First-principles data

DFT-PBE predicts that β-RuP4 in P-1 has a formation energy from the elements of -0.48 eV per atom. PBE+D3 predicts that B3 Ba1 Li1 S6 in No. 9 has a mean atomic volume of 22.0 Å³/atom. In the lab, it shows a volume of 22.00 Å³/atom (diffraction). DFT-PBE predicts that a neutral Li interstitial in InB2P2As in I-4m2 (30-atom cell) has a N(E) within ~0.4 eV of E_F of 0.142 states/eV per atom. DFT-PBE predicts that Ge1 O6 Se2 in No. 14 has a mean atomic volume of 14.8 Å³/atom. DFT-PBE predicts that ordered In0.4Al0.6As in No. 44 (remark: doubtful: it includes the strain energy of another functional's geometry) has a formation energy from the elements of -0.37 eV per atom. DFT-r2SCAN gives the (11-20) surface of Li1 Sc1 Te2 in No. 160 (9.2 Å thick) (remark: doubtful: it includes the strain energy of another functional's geometry) a surface formation energy of 0.08 J/m2. DFT (LDA) gives an isolated sheet of Se3 Zr1 in No. 11 (1 monolayer) a valence band maximum below the vacuum level of 5.43 eV. revPBE+D3(BJ) gives neutral V_Li in C1 Li1 in No. 71 (32-atom supercell) a total spin magnetic moment of the cell of 0.997 Bohr magnetons and a largest atomic spin magnetic moment of 0.051 Bohr magnetons. MACE-MPA-0+D3(BJ) (machine-learned potential) gives LaScY2O6 in Cm a mean atomic volume of 13.8 Å³/atom. PET-OMat-S+D3(BJ) (machine-learned potential) gives the (11-20) surface of Sn2GeSi in R3m (4.3 Å film, hydrogen-capped) a γ (relative to bulk and molecular H2) of 0.399 J/m2. DFT-PBE predicts that the (110) surface of Al1 In1 N5 Sc3 in No. 107 (4.5 Å thick) (remark: doubtful: it includes the strain energy of another functional's geometry) has a surface formation energy of 0.99 J/m2. DFT-r2SCAN predicts that neutral V_N (next to 6 Al) in ordered Sc0.25Al0.75N in No. 221 (32-atom supercell, elemental reference states) has an E_form of 6.30 eV. PET-OMAD-S (machine-learned potential) predicts that Cd2 Mg4 S1 Se2 Te3 in No. 8 has a formation energy from the elements of -0.83 eV per atom. DFT-PBEsol gives an isolated sheet of Hf1 S3 Se1 Sn1 (remark: doubtful: it includes the strain energy of another functional's geometry) a formation energy from the elements of -0.91 eV per atom. DFT-PBE gives neutral Ti_Zr in Hf1 Si8 Ti1 Zr2 in No. 8 (24-atom supercell) a N(E) within ~0.4 eV of E_F of 0.282 states/eV per atom. PET-OMat-S (machine-learned potential) gives Nb_Ta (site 1 of 2) in C2 Si1 Ta1 in No. 156 (1 in every 8, with +1.5% equibiaxial strain parallel to (0001) in the ordered crystal's frame) a ΔE_sub of 0.26 eV.